r2SCAN+rVV10 gives Ca2NbO3N [Pca21] a net magnetic moment μ of 0.0 Bohr magnetons per atom.
r2SCAN predicts that Ta₃KO₅F₆ [R32, No. 155] has a mass density of 4.96 g/cm^3 and a cohesive energy of 6.25 eV per atom.
r2SCAN+rVV10 predicts that Tl₃SbS₄ [I4̄3m, No. 217] has a mean atomic volume of 28 Å³/atom. Experimentally, Tl3SbS4 (P1) has a volume of 27.74 Å³/atom (diffraction).
r2SCAN+rVV10 gives MoSe [P6₃/m, No. 176] a mean atomic volume of 23 Å³/atom.
isotropic Eliashberg theory in PBEsol gives LuCuSn [P63mc] a superconducting critical temperature T_c from the isotropic Eliashberg equations of 0.0 K.
r2SCAN+rVV10 gives tetragonal yttrium niobate [I4₁/a, No. 88] a mean atomic volume of 12 Å³/atom. Measurements on YNbO4 (C2/c) find a volume of 12.36 Å³/atom (diffraction).
r2SCAN, of the electrons alone, at long wavelengths gives Rb2KTlCl4 [R-3m] a birefringence of 0.012 and an index of refraction of 1.756.
r2SCAN predicts that OsRe₃ [P6₃/mmc, No. 194] has an electrical resistivity at 300 K of 15 micro-ohm cm.
r2SCAN gives Hg6(PF6)Te4F3 [P1] a mean atomic volume of 29 Å³/atom.
HSE06 predicts that Lu₆CaRb₇F₂₇ [Imm2, No. 44] has a calculated direct band gap of 6.01 eV.
r2SCAN gives ZrVO₇P [R3̄, No. 148] a total (electronic + ionic) dielectric constant of 12.
r2SCAN gives PbYbLa₂ [P4/mmm, No. 123] a mean atomic volume of 32 Å³/atom.